| crystal | symmetry | case | theory | remark | result | measured |
|---|---|---|---|---|---|---|
| Ca2Cu2AsSb | P-6m2 | - | optPBE-vdW | - | DOS near E_F (about ±0.4 eV) 0.249 states/eV per atom | - |
| tetragonal Nb4N3 | - | +0.75% uniaxial strain along [110] | PBEsol | - | DOS near E_F (about ±0.2 eV) 0.409 states/eV per atom; E(ε) − E(0) 0.682 meV per atom; uniaxial stress (+ tensile, − compressive) 2.687 GPa | - |
| C4H3Cl2NS | P2_1/c | at 6 GPa | r2SCAN+D3(BJ) | without LO-TO splitting | maximum zone-center phonon frequency (no LO-TO splitting) 3299 cm^-1 | - |
| ordered Hg0.5Zn0.5Se0.5Te0.5 | Cc | - | MACE-MPA-0+D3(BJ) (machine-learned potential) | - | cell volume per atom 28.6 Å3/atom | - |
| TiNi6Ge6 | P6/mmm | - | PBEsol | - | magnetic moment 0.05 μ_B/atom | - |
| Cd4Sn2S3Te3 | P3m1 | - | LDA | - | DOS near E_F (about ±0.4 eV) 0.197 states/eV per atom | - |
| BiSb3SeTe5 | - | atomically thin sheet, +4% uniaxial strain in its plane, at right angles to a shortest lattice vector | LDA | - | calculated direct gap E_g,dir 0.909 eV | - |
| ε-Cu3Sn | Pmmn | - | PET-OMat-S (machine-learned potential) | - | cell volume per atom 14.5 Å3/atom | volume 14.05 Å³/atom (diffraction) |
| cubic ScPb2TaO6 | - | at 3 GPa | PBEsol | - | m_h* (harmonic average over directions) 0.442 m_e | - |
| WS2 | P-6m2 | at 1.5 GPa | HSE06+D3 | - | electron effective mass 0.55 m_e | - |
| Cr3Sn | Pm-3n | - | HSE06 | without LO-TO splitting | maximum zone-center phonon frequency (no LO-TO splitting) 309 cm^-1 | - |
| oxygen | P4_2/mnm | - | PET-OMat-S+D3(BJ) (machine-learned potential) | - | cell volume per atom 19.5 Å3/atom | - |
| Ta3W13 | Amm2 | -1% uniaxial strain along [010] | PET-MAD-S 1.6 (machine-learned potential) | - | E(ε) − E(0) 1.419 meV per atom; uniaxial stress (+ tensile, − compressive) -2.859 GPa | - |
| Ca2Ir3Sn | R-3m | - | MACE-MPA-0 (machine-learned potential) | without LO-TO splitting | maximum zone-center phonon frequency (no LO-TO splitting) 217 cm^-1 | - |
| Zr6FeSb2 | P-62m | - | PBEsol | - | DOS near E_F (about ±0.2 eV) 1.021 states/eV per atom; Hill-averaged shear modulus G_H 65.82 GPa; Hill Young's modulus E_H 168.1 GPa; stiffness matrix element C11 212.1 GPa; stiffness matrix element C12 94.89 GPa; stiffness matrix element C13 80.93 GPa | - |
| Pb2CdZnSe4 | Pmmm | - | PBEsol | - | DOS near E_F (about ±0.2 eV) 0.202 states/eV per atom | - |
| MoSi4C5 | R3m | - | MACE-MPA-0 (machine-learned potential) | - | cell volume per atom 10.9 Å3/atom | - |
| Zr2MoGe2 | P4/mbm | +1% biaxial strain in the (100) plane | WC | doubtful: the k-mesh, or the interpolation on it, may be too coarse | DOS near E_F (about ±0.2 eV) 0.310 states/eV per atom | - |
| Zr3O | R-3c | - | LDA | - | DOS near E_F (about ±0.2 eV) 0.465 states/eV per atom | - |
| AgAlTe2 | I-42d | - | r2SCAN | - | cell volume per atom 30.6 Å3/atom | volume 29.31 Å³/atom (diffraction) |
| Nb3NiO8 | Cm | - | r2SCAN | - | average distance from the Nb site to its first coordination shell 2.009 Å | - |
| wolframite-type gallium orthotantalate | - | -1% biaxial strain in the (010) plane | PET-OMAD-S (machine-learned potential) | - | cell volume per atom 10.5 Å3/atom | - |
| LaY4 | I4/m | - | PET-OMat-S (machine-learned potential) | - | E_form 0.03 eV atom⁻¹ | - |
| Zn5Ir6Al | Immm | -1% uniaxial strain along [100] | HSE06 | - | cell volume per atom 13.5 Å3/atom | - |
| BC8 elemental silicon | - | +1.5% uniaxial strain along [110] | PET-OMAD-S (machine-learned potential) | - | E(ε) − E(0) 1.191 meV per atom; uniaxial stress (+ tensile, − compressive) 1.442 GPa | - |
| BaYAlO4 | Imma | - | SevenNet-0 (machine-learned potential) | - | Hill-averaged shear modulus G_H 25.15 GPa; Hill Young's modulus E_H 69.57 GPa; Hill-averaged Poisson ratio 0.383; polycrystalline longitudinal elastic wave velocity v_l 5.173 km/s; isotropic aggregate V_S 2.253 km/s; Debye temperature from elastic wave velocities 305.9 K | - |
| ordered ZrIrGa0.5Al0.5 | P-6m2 | - | PET-OMAD-S (machine-learned potential) | - | E_form -0.76 eV atom⁻¹ | - |
| Ge2Si | P6_3/mmc | - | SevenNet-0 (machine-learned potential) | - | cell volume per atom 18.3 Å3/atom | - |
| Sr6AgIn | I4/mmm | - | AM05 | - | DOS near E_F (about ±0.2 eV) 0.945 states/eV per atom | - |
| ordered Hf0.5Ti0.5Nb0.5Ta0.5C2 | P-1 | -1.6% biaxial strain in the (100) plane | r2SCAN | - | cell volume per atom 11.0 Å3/atom | - |
| RuGaCl6 | R-3 | - | LDA | - | DOS near E_F (about ±0.2 eV) 0.761 states/eV per atom; spin polarization P close to the Fermi level -9.98 %; largest local spin magnetic moment μ_spin 0.154 Bohr magnetons | - |
| MgSbAlTe4 | I-4 | - | r2SCAN | - | electron effective mass 0.44 m_e | - |